Simulation summary

orthorhombic Sr$_{3}$CaCu$_{4}$O$_{8}$(010) in Pmmm, No. 47, terminated by Cu$_{4}$O$_{4}$ over Sr$_{3}$CaO$_{4}$ | r²SCAN | workfunction 5.87 eV
tetragonal lead titanate, Pb vacancy, under the most favorable growth conditions for the defect | r2SCAN with HSE06 band edges (remark: further charges may be stable) | ΔE$_{f}$(q = +2) with the Fermi energy at the VBM 3.01 eV | ΔE$_{f}$(q = 0) with the Fermi energy at the VBM 3.20 eV | ΔE$_{f}$(q = -2) with the Fermi energy at the VBM 3.41 eV
orthorhombic ZnBeS$_{2}$(010) in Pna2$_{1}$, No. 33, terminated by S over ZnBe, from the bulk band edges | HSE | E$_{vac}$ − E$_{CBM}$ 2.19 eV
beta-tin selenide(111), terminated by SnSe over SnSe, from the bulk band edges | HSE | E$_{vac}$ − E$_{CBM}$ 4.15 eV [measured: SnSe (orthorhombic (GeS-type, Pnma)): electron affinity = 4.03 eV ((100) face, photoemission plus optical absorption)]
orthorhombic ScO (scandium monoxide) in Pmmn, No. 59, (001) slab, terminated by O over Sc | r²SCAN | γ$_{surf}$ 1.60 J m-2
hexagonal BaZn(CO$_{3}$)F$_{2}$(0001) in P6$_{3}$/m, No. 176, terminated by ZnCO$_{3}$ over F, from the bulk band edges | HSE | ionization energy 7.93 eV
tetragonal LaMgSi$_{2}$(101) in I4$_{1}$/amd, No. 141, terminated by La over Mg, La and Si | r²SCAN | workfunction 3.30 eV
monoclinic ZrO2 in P21/c, Al on Zr's site next to Al on Zr's site | r²SCAN (remark: the host may rearrange around Al_Zr–Al_Zr(+1); a lower state of Al_Zr–Al_Zr(+1) may be missing; the host may rearrange around Al_Zr(+1)) | association energy ((Al$_{\mathrm{Zr}}$–Al$_{\mathrm{Zr}}$)$^{•}$ from Al$_{\mathrm{Zr}}^{×}$ + Al$_{\mathrm{Zr}}^{•}$, positive = bound) 1.91 eV